Computed values

Task: estimate the r²SCAN result for rubidium dititanate (Rb2Ti2O5) (#129).
Answer: total magnetic moment per atom 0.00 μB/atom

Task: estimate the HSE result for magnesium bismuthate (Bi2MgO6) (#87).
Answer: calculated VBM–CBM gap 2.10 eV
Measurements on Bi2MgO6 (trirutile, P42/mnm) find a band gap of 1.66 eV (powder, UV-Vis diffuse reflectance).

Task: estimate the r²SCAN result for Th2CSb (#166).
Answer: ΔHf -0.72 eV atom⁻¹

Q: What does r²SCAN give for Rb4Sc14Se14S7 (C2/m)?
A: The total magnetic moment per atom is 0.00 μB/atom.

Q: What does r²SCAN give for CsNi4As2 (R-3m)?
A: The mass density is 6.84 g cm⁻³, the energy above the convex hull of competing phases is 44 meV/atom, the atomization energy per atom is 3.87 eV atom⁻¹ and the D(EF) is 0.83 per eV per atom.

Task: estimate the r²SCAN result for KNa3Sn4O4F12 (Pmc21).
Answer: energy gain upon hole self-trapping 1.52 eV and hole polaron level depth (ε_pol − E_VBM) 3.25 eV

Task: estimate the r2SCAN+rVV10 result for LiCuSiS3(101) (#136).
Answer: semi-local DFT electron affinity (EA) 3.21 eV and ionisation energy I at the semilocal level 5.32 eV

Q: What does r²SCAN give for a neutral vacant nitrogen site in Sr21B6N20 (#6) (in the nitrogen-rich limit)?
A: The E_form is 0.48 eV.

Task: estimate the r2SCAN+U result for the (210) surface of NiSb2O4 (P42/mbc).
Answer: surface energy per unit area 0.50 J/m²

Q: What does TASK give for cubic perovskite strontium zirconium oxide?
A: The TASK-calculated energy separation between the lowest direct gap and the fundamental gap is 0.25 eV.

Q: What does r²SCAN give for Y3IrC (#62)?
A: The mass density is 7.29 g cm⁻³, the energy above the convex hull of competing phases is 64 meV/atom, the atomization energy per atom is 6.01 eV atom⁻¹ and the D(EF) is 0.54 per eV per atom.

Task: estimate the r²SCAN result for NiHf2S4 (C2/m).
Answer: bulk elastic modulus 77 GPa

Q: What does r²SCAN give for Pd3Hg (#65)?
A: The volume is 16.2 A^3/atom.

Task: estimate the r²SCAN result for Hf4N5 (#166).
Answer: volume 11.9 A^3/atom

Q: What does r²SCAN give for AcB6 (P-6m2)?
A: The ΔHf is -0.12 eV atom⁻¹.

Task: estimate the r2SCAN+rVV10 result for Rb2MgSe2 (#72).
Answer: mass density 3.53 g cm⁻³, energy above the convex hull of competing phases -34 meV/atom and atomization energy per atom 3.23 eV atom⁻¹